{"compound": "Ga₂BAlN₃As", "space_group": "Pm", "method": "GGA-PBEsol", "remark": "doubtful: the gap is so narrow that the bands may be crossed or inverted", "calculated energy band gap [eV]": 0.12}
{"compound": "BaCo2Sn2", "space_group": "I4/mmm", "system": "on the lattice of BaIr2Sn2", "method": "r2SCAN+rVV10", "calculated energy band gap [eV]": 0.00}
{"compound": "CsRbLi2Zn2O4", "space_group": "C222", "system": "+2% uniaxial strain along [001], other dimensions held", "method": "r2SCAN+D3(BJ)-ATM", "calculated energy band gap [eV]": 2.94}
{"compound": "Sc₃In₃Ga₂N₈", "space_group": "P2/m", "system": "+2.4% biaxial strain in the (010) plane", "method": "LDA", "calculated energy band gap [eV]": 0.94}
{"compound": "AlP", "space_group": "P42/mnm", "system": "-3% biaxial strain in the (100) plane", "method": "HSE06", "calculated energy band gap [eV]": 2.45, "experimental value": "unstrained AlP (zincblende, F-43m): band gap 2.45 eV (298 K, indirect)"}
{"compound": "Na₂HgCl₂Br₂", "space_group": "C2", "method": "r²SCAN", "calculated energy band gap [eV]": 2.57}
{"compound": "In₂BSb₃", "space_group": "P3m1", "method": "LDA", "calculated energy band gap [eV]": 0.00}
{"compound": "Mg₂CdZnSe₃S", "space_group": "Amm2", "method": "OFR2", "calculated energy band gap [eV]": 2.03}
{"compound": "ScAsO₃", "space_group": "R3m", "method": "r²SCAN", "calculated energy band gap [eV]": 4.64}
{"compound": "Mg₃Pt₂Au", "space_group": "P4/mmm", "system": "-1.5% biaxial strain in the (110) plane", "method": "SCAN", "calculated energy band gap [eV]": 0.00}
{"compound": "ZrNi₂Zn₃", "space_group": "P6/mmm", "method": "HSE06", "calculated energy band gap [eV]": 0.00}
{"compound": "TiMg₂", "space_group": "P6/mmm", "method": "BEEF-vdW", "calculated energy band gap [eV]": 0.00}
{"compound": "Zr₃S₃Se₂Te", "space_group": "P3m1", "system": "-2.4% biaxial strain in the (0001) plane", "method": "HSE06+D3(BJ)", "calculated energy band gap [eV]": 0.00}
{"compound": "V₂MoCr", "space_group": "Fm3̄m", "system": "+1.5% uniaxial strain along [110]", "method": "HSE06", "calculated energy band gap [eV]": 0.00}
{"compound": "Li₂ZnSi", "space_group": "F4̄3m", "method": "GW (G0W0@HSE06)", "calculated energy band gap [eV]": 0.59}
{"compound": "Ti₃MoIr₂", "space_group": "Cmmm", "system": "+1% biaxial strain in the (001) plane, other dimensions held", "method": "HISS", "calculated energy band gap [eV]": 0.00}
{"compound": "V3Mo", "space_group": "Fm-3m", "method": "r2SCAN-L", "calculated energy band gap [eV]": 0.00}
{"compound": "CsFeF6", "space_group": "R-3m", "method": "HISS", "calculated energy band gap [eV]": 4.91}
{"compound": "Li₂InCl₃", "space_group": "Immm", "method": "HSEsol", "calculated energy band gap [eV]": 3.60}
{"compound": "BeCd2ZnSe4", "space_group": "R3m", "system": "on the lattice of BeCd2ZnS4", "method": "HSE06", "calculated energy band gap [eV]": 2.22}
{"compound": "SrCu₂O₃", "space_group": "Pmmn", "system": "-1% uniaxial strain along [001]", "method": "HSE12s", "calculated energy band gap [eV]": 0.00}
{"compound": "Ga₂BP₃", "space_group": "I4̄m2", "system": "on the lattice of Al2BP3", "method": "HSE06@PBE", "calculated energy band gap [eV]": 1.47}
{"compound": "W₅Mo₄", "space_group": "I4/mmm", "system": "-1% biaxial strain in the (100) plane", "method": "HSE06", "calculated energy band gap [eV]": 0.00}
{"compound": "Al2PSb", "space_group": "Cm", "method": "HSE06", "calculated energy band gap [eV]": 1.42}
{"compound": "SnGe", "space_group": "C2/m", "system": "at 8 GPa", "method": "r²SCAN", "calculated energy band gap [eV]": 0.28}
{"compound": "GaS", "space_group": "R3̄m", "method": "r2SCAN+D3(BJ)", "calculated energy band gap [eV]": 1.99, "experimental value": "GaS (3-layer polytype, R-3m): band gap 2.55 eV (film, room-temperature photoluminescence)"}
{"compound": "HfSiO4", "space_group": "P63mc", "system": "on the lattice of TiSiO4", "method": "GAM", "calculated energy band gap [eV]": 4.51, "experimental value": "unstrained HfSiO4 (amorphous): band gap 6.0 eV"}
{"compound": "Zr3Co4Ge4", "space_group": "Immm", "method": "HSE06", "calculated energy band gap [eV]": 0.00}
{"compound": "La₂YGe", "space_group": "P4/mmm", "method": "r2SCAN+SOC", "calculated energy band gap [eV]": 0.00}
{"compound": "Cd₃Mg₂Se₂Te₃", "space_group": "R3m", "method": "r2SCAN+D3(BJ)", "calculated energy band gap [eV]": 1.03}
{"compound": "MgZnSn", "space_group": "P6₃mc", "method": "GGA-PBEsol", "calculated energy band gap [eV]": 0.00}
{"compound": "Ta₄Nb₂C₃", "space_group": "P3m1", "method": "HSE06", "calculated energy band gap [eV]": 0.00}